Computed values

Calculations on the (111) AuCu3-type Tl<sub>3</sub>Y surface (film thickness 10.8 Å) with DFT-LDA (remark: doubtful) yield a density of states N(E) averaged over approximately E<sub>F</sub> ± 0.2 eV of 0.666 states/eV per atom.

With N12, we obtain for the (100) tetragonal AlPdCaSi<sub>2</sub> surface in I-4m2, No. 119 (film thickness 6.1 Å) (remark: doubtful) a density of states N(E) averaged over approximately E<sub>F</sub> ± 0.2 eV of 0.504 states/eV per atom.

Calculations on the (100) surface of Pt2NiZn in I4/mmm (9.7 Å film) with DFT (PBEsol) yield a density of states N(E) averaged over approximately E<sub>F</sub> ± 0.2 eV of 0.936 states/eV per atom, a spin polarisation in the vicinity of the Fermi level of -55.88 % and a highest spin moment of any atom of 0.740 Bohr magnetons.

Calculations on monoclinic In<sub>5</sub>Cu<sub>2</sub>Sr in C2/m, No. 12 with DFT-LDA yield a density of states N(E) averaged over approximately E<sub>F</sub> ± 0.2 eV of 0.292 states/eV per atom.

With DFT (PBEsol), we obtain for the (100) tetragonal Ni<sub>8</sub>P surface in I4/mmm, No. 139 (film thickness 10.9 Å) a density of states N(E) averaged over approximately E<sub>F</sub> ± 0.2 eV of 1.465 states/eV per atom, a spin polarisation in the vicinity of the Fermi level of -53.10 % and a highest spin moment of any atom of 0.625 Bohr magnetons.

Calculations on the (10-10) hexagonal Ga<sub>3</sub>CoZr<sub>2</sub> surface in P6<sub>3</sub>/mmc, No. 194 (film thickness 9.0 Å) with HSE06 hybrid DFT yield a density of states N(E) averaged over approximately E<sub>F</sub> ± 0.2 eV of 0.602 states/eV per atom.

Calculations on trigonal Al<sub>2</sub>ScSi<sub>2</sub> in P-3m1, No. 164 with HSE06 hybrid DFT yield a density of states N(E) averaged over approximately E<sub>F</sub> ± 0.2 eV of 0.291 states/eV per atom.

Calculations on tetragonal AlPd<sub>2</sub>LaMg in P4/nmm, No. 129 with DFT (PBEsol) yield a density of states N(E) averaged over approximately E<sub>F</sub> ± 0.2 eV of 0.623 states/eV per atom, a Voigt–Reuss–Hill shear modulus of 17.60 GPa, a polycrystalline Young's modulus (Hill) of 49.33 GPa, an elastic stiffness c11 of 101.9 GPa, an elastic stiffness c12 of 62.16 GPa and an elastic stiffness c13 of 81.99 GPa.

With optB88-vdW, we obtain for the (11-20) rhombohedral AlCu<sub>4</sub>Ag<sub>2</sub> surface in R3m, No. 160 (film thickness 5.5 Å) (remark: doubtful) a density of states N(E) averaged over approximately E<sub>F</sub> ± 0.2 eV of 0.369 states/eV per atom.

With mBEEF, we obtain for the (001) surface of YPdGe2 in Cmcm (8.5 Å film) a density of states N(E) averaged over approximately E<sub>F</sub> ± 0.2 eV of 0.431 states/eV per atom.

With EV93, we obtain for the (100) tetragonal MnSrGe surface in P4/nmm, No. 129 (film thickness 9.9 Å) a density of states N(E) averaged over approximately E<sub>F</sub> ± 0.2 eV of 0.545 states/eV per atom, a spin polarisation in the vicinity of the Fermi level of -13.37 % and a highest spin moment of any atom of 2.754 Bohr magnetons.

With DFT (PBEsol), we obtain for the (111) cubic SnRh<sub>3</sub> surface in Pm-3m, No. 221 (film thickness 9.0 Å) a density of states N(E) averaged over approximately E<sub>F</sub> ± 0.2 eV of 1.110 states/eV per atom.

With r2SCAN meta-GGA, we obtain for a (11-20) slab of SnInAu<sub>2</sub> (ca. 8 Å thick, in the ordered crystal's own setting, outermost In sites occupied by Ag) a density of states N(E) averaged over approximately E<sub>F</sub> ± 0.2 eV of 0.346 states/eV per atom.

With HSE06 hybrid DFT, we obtain for the (001) tetragonal PbLa surface in I4<sub>1</sub>/amd, No. 141 (film thickness 16.6 Å) a density of states N(E) averaged over approximately E<sub>F</sub> ± 0.2 eV of 0.607 states/eV per atom.

With HSE03, we obtain for the (001) monoclinic AgPd<sub>6</sub>Mn<sub>2</sub> surface in C2/m, No. 12 (film thickness 7.8 Å) (remark: not the ground state) a density of states N(E) averaged over approximately E<sub>F</sub> ± 0.2 eV of 0.382 states/eV per atom, a spin polarisation in the vicinity of the Fermi level of -21.08 % and a highest spin moment of any atom of 4.502 Bohr magnetons.

With HSE06 hybrid DFT, we obtain for tetragonal Co<sub>5</sub>Si in P4/mmm, No. 123 (remark: doubtful: the cells may be in different spin or electronic states, so their differences needn't come from the stated change) a density of states N(E) averaged over approximately E<sub>F</sub> ± 0.2 eV of 0.391 states/eV per atom, a spin polarisation in the vicinity of the Fermi level of -40.97 % and a highest spin moment of any atom of 2.093 Bohr magnetons.

Calculations on the (010) orthorhombic Pd<sub>5</sub>Rh surface in Cmmm, No. 65 (film thickness 11.6 Å) with SG4 yield a density of states N(E) averaged over approximately E<sub>F</sub> ± 0.2 eV of 2.099 states/eV per atom.

Calculations on the (10-11) rhombohedral Pd<sub>4</sub>Rh surface in R-3m, No. 166 (film thickness 9.4 Å) with r²SCAN+rVV10 yield a density of states N(E) averaged over approximately E<sub>F</sub> ± 0.2 eV of 1.856 states/eV per atom.

With r2SCAN meta-GGA, we obtain for a (001) film of Sr5Sn2 (about 8 Å thick, with In for the outermost Sn) a density of states N(E) averaged over approximately E<sub>F</sub> ± 0.2 eV of 0.885 states/eV per atom.

With MS1, we obtain for the (110) tetragonal Ti<sub>5</sub>S<sub>4</sub> surface in I4/m, No. 87 (film thickness 19.7 Å) a density of states N(E) averaged over approximately E<sub>F</sub> ± 0.2 eV of 0.681 states/eV per atom.

With DFT (PBEsol), we obtain for the (100) tetragonal AlTa<sub>4</sub>Si surface in I422, No. 97 (film thickness 9.3 Å) a density of states N(E) averaged over approximately E<sub>F</sub> ± 0.2 eV of 0.848 states/eV per atom.

With HSE06 hybrid DFT, we obtain for a (10-10) film of Y3CuAl5 (about 12 Å thick (on the ordered crystal's own axes), with La for the outermost Y) a density of states N(E) averaged over approximately E<sub>F</sub> ± 0.2 eV of 0.433 states/eV per atom.

With r2SCAN meta-GGA, we obtain for B19 TiAu in Pmma a density of states N(E) averaged over approximately E<sub>F</sub> ± 0.2 eV of 0.739 states/eV per atom, an average v<sub>F</sub> of 3.648 10⁵ m/s, a spin polarisation in the vicinity of the Fermi level of 11.88 % and a highest spin moment of any atom of 0.991 Bohr magnetons. As measured, it has an ordered moment of 0.15 μB (orthorhombic Pmma, for Ti, neutron diffraction).

Calculations on the (010) orthorhombic Sn<sub>2</sub>Ti surface in Fddd, No. 70 (film thickness 9.7 Å) with r2SCAN meta-GGA yield a density of states N(E) averaged over approximately E<sub>F</sub> ± 0.2 eV of 0.732 states/eV per atom.

Calculations on the (311) face of purple plague (AuAl<sub>2</sub>) in Fm-3m, No. 225 (film thickness 16.3 Å) with r²SCAN+SOC yield a density of states N(E) averaged over approximately E<sub>F</sub> ± 0.2 eV of 0.374 states/eV per atom.

Calculations on a (100) film of SrPdZnSn2 (about 9 Å thick (on the ordered crystal's own axes), with Ni for the outermost Pd) with HSE06 hybrid DFT yield a density of states N(E) averaged over approximately E<sub>F</sub> ± 0.2 eV of 0.398 states/eV per atom.

Calculations on the (100) orthorhombic Al<sub>3</sub>Pt surface in Pnma, No. 62 (film thickness 10.2 Å) with r²SCAN+rVV10 (remark: doubtful) yield a density of states N(E) averaged over approximately E<sub>F</sub> ± 0.2 eV of 0.318 states/eV per atom.

With DFT (PBEsol), we obtain for the (110) surface of Au2Al in Cmc21 (9.6 Å film) a density of states N(E) averaged over approximately E<sub>F</sub> ± 0.2 eV of 0.263 states/eV per atom.

With DFT-LDA, we obtain for tetragonal AlAuTa<sub>2</sub> in I4/mmm, No. 139 a density of states N(E) averaged over approximately E<sub>F</sub> ± 0.2 eV of 0.588 states/eV per atom and an average v<sub>F</sub> of 4.571 10⁵ m/s.

With DFT-LDA, we obtain for the (11-20) surface of Ti2AlC in R3m (4.5 Å film) a density of states N(E) averaged over approximately E<sub>F</sub> ± 0.2 eV of 0.936 states/eV per atom.

Calculations on the (100) monoclinic PdTe<sub>5</sub> surface in P2/m, No. 10 (film thickness 20.3 Å) with r2SCAN meta-GGA yield a density of states N(E) averaged over approximately E<sub>F</sub> ± 0.2 eV of 0.466 states/eV per atom.

With DFT-LDA, we obtain for the (110) tetragonal NiRu<sub>2</sub>Y<sub>3</sub> surface in P4/mmm, No. 123 (film thickness 9.5 Å) a density of states N(E) averaged over approximately E<sub>F</sub> ± 0.2 eV of 0.882 states/eV per atom.